Calculated properties

revPBE gives AsKSe2 (space group Cc, No. 9) a cell volume per atom of 37.9 Å3/atom. Experimentally, AsKSe2 (P1) has a volume of 30.79 Å³/atom (diffraction).
DFT-LDA predicts that Cs2HfF6 (space group P-3m1) has a cell volume per atom of 17.6 Å3/atom. Experiment gives it a volume of 19.65 Å³/atom (diffraction).
DFT (PBE) predicts that ZnTe (space group F-43m) has a cell volume per atom of 29.7 Å3/atom. Measurements on ZnTe (F-43m) find a volume of 28.08 Å³/atom (diffraction).
r2SCAN0 gives La3Te4 (space group I-43d, No. 220) a cell volume per atom of 32.5 Å3/atom. As measured, La3Te4 (I-43d) has a volume of 31.88 Å³/atom (diffraction).